r2SCAN meta-GGA run on CsTmCdTe3 in Cmcm, no. 63 finished: volume = 37.7 Å³/atom [experimental value: volume = 36.54 Å³/atom (293 K, diffraction)]
r2SCAN meta-GGA run on KB2O3F in P321, no. 150 finished: shear modulus = 37 GPa, Young's modulus = 91 GPa
r2SCAN+rVV10 run on VMnNi6 in P4/mmm finished: lead of the lowest order, collinear or not, over parallel spins = 0.0 meV per magnetic atom
r2SCAN meta-GGA run on NaEuAu3P2 in R-3m, no. 166 finished: calculated band gap = 0.00 eV
r2SCAN meta-GGA run on RbScBr3 in P63/mmc, no. 194 finished: magnetic moment = 0.02 μB/atom
HSE06 hybrid DFT run on Bi2O2BrCl in P4mm, no. 99 finished: calculated band gap = 3.29 eV
r2SCAN meta-GGA run on Y2C3 in I-43d, no. 220 finished: density = 5.07 g/cm³, energy above competing phases = 68 meV/atom, cohesive energy = 6.61 eV/atom, states at Fermi level = 0.24 per eV per atom [experimental value: density = 5.09 g/cm³ (Pu2C3 type, X-ray density; prepared at 70 kbar, 1300 C, X-ray diffraction)]
an optimally tuned hybrid (PBE-based) run on K2MgH4 in I4/mmm, no. 139 finished: calculated excess of the least direct gap over the band gap, by the optimally tuned hybrid = 0.41 eV, tuned share of exact exchange at short range = 44.2 %, spread of the Wannier function that it's tuned on = 1.71 Å²
r2SCAN meta-GGA run on ordered Hg0.25Zn0.75S in I-42m, no. 121 finished: volume = 21.0 Å³/atom
r2SCAN+U run on CaNiCo3O8 in R-3m, no. 166 (remark: the magnetic order is undecided) finished: magnetic moment = 0.08 μB/atom
r2SCAN+rVV10 run on CoCrO4 in Cmcm finished: magnetic moment = 0.00 μB/atom
DFT (PBE) run on Hf2FeCoAs2 in P-4m2, no. 115 finished: largest atomic moment = 0.84 μB, magnetisation = 0.11 T, size of the spin polarisation at Fermi level = 81 %, lead of parallel spins over the best other order = 7 meV per magnetic atom